Computed values

## rhombohedral ordered In$_{0.5}$Ga$_{0.5}$AlO$_{3}$ (space group R3, rhombohedral), +1.5% (0001) biaxial strain, out-of-plane dimension fixed
GGA-PBEsol results
mean electron effective mass: 0.28 electron masses

## pyrophanite (MnO$_{3}$Ti), uniaxial [0001] strain of +1%
GGA-PBEsol results
remark: doubtful
mean electron effective mass: 2.25 electron masses

## tetragonal Mg$_{2}$ZnO$_{3}$ (magnesium zinc oxide) (space group I4/mmm, tetragonal), -0.8% biaxial strain parallel to (001)
GGA-PBEsol results
mean electron effective mass: 0.29 electron masses

## tetragonal BaO$_{3}$Ti
GGA-PBE results
mean electron effective mass: 0.66 electron masses
expt.: electron mass = 6.5 m_e

## tetragonal In$_{5}$AlP$_{6}$ (indium aluminum phosphide) (space group P$\bar{4}$m2, tetragonal), uniaxial [001] strain of +1.2%
GGA-PBE results
mean electron effective mass: 0.07 electron masses

## monoclinic GeMgO$_{7}$Si$_{2}$ (space group C2, monoclinic)
GGA-PBE results
mean electron effective mass: 0.43 electron masses

## tetragonal ordered In$_{0.5}$Sc$_{0.25}$Al$_{0.25}$N (space group I$\bar{4}$, tetragonal), fixed In$_{2}$GaAlN$_{4}$ cell
GGA-PBEsol results
mean electron effective mass: 0.34 electron masses

## trigonal Cs$_{4}$Au$_{6}$S$_{5}$ (cesium gold sulfide) (space group P31m, trigonal), external pressure of 2 GPa
r²SCAN results
mean electron effective mass: 0.63 electron masses

## orthorhombic CdGeO$_{4}$Zn (space group Imma, orthorhombic), +0.5% biaxial strain parallel to (010)
GGA-PBEsol results
mean electron effective mass: 0.19 electron masses

## orthorhombic H$_{2}$O$_{4}$Se (space group P2$_{1}$2$_{1}$2$_{1}$, orthorhombic), uniaxial [010] strain of -0.5%
r²SCAN+rVV10 results
mean electron effective mass: 0.61 electron masses

## rhombohedral KSScTe (space group R3m, rhombohedral)
GGA-PBE results
mean electron effective mass: 0.72 electron masses

## rhombohedral ordered CdS$_{0.2}$Te$_{0.8}$ (space group R3m, rhombohedral), uniaxial [11$\bar{2}$0] strain of -0.8%
GGA-PBEsol results
remark: doubtful: the gap is so narrow that the bands may be inverted
mean electron effective mass: 0.05 electron masses

## cubic Ge$_{3}$N$_{4}$ (space group I$\bar{4}$3d, cubic), uniaxial [110] strain of +2.4%
DFT-LDA results
mean electron effective mass: 0.21 electron masses

## Pb5CdTe6 (space group C2/m), +1% uniaxial strain along [100]
GGA-PBEsol results
remark: doubtful: the gap is so narrow that the bands may be inverted
mean electron effective mass: 0.17 electron masses

## Li3PS4 (space group I-42m), -1% uniaxial strain along [110]
RPBE+D3 results
remark: doubtful
mean electron effective mass: 1.18 electron masses

## hexagonal diamond Si (space group P63/mmc), +3% biaxial strain in the (0001) plane
SCC-DFTB (tight binding) results
mean electron effective mass: 0.07 electron masses
expt.: unstrained Si (Fd-3m): electron mass = 0.26 mₑ (a conductivity mass)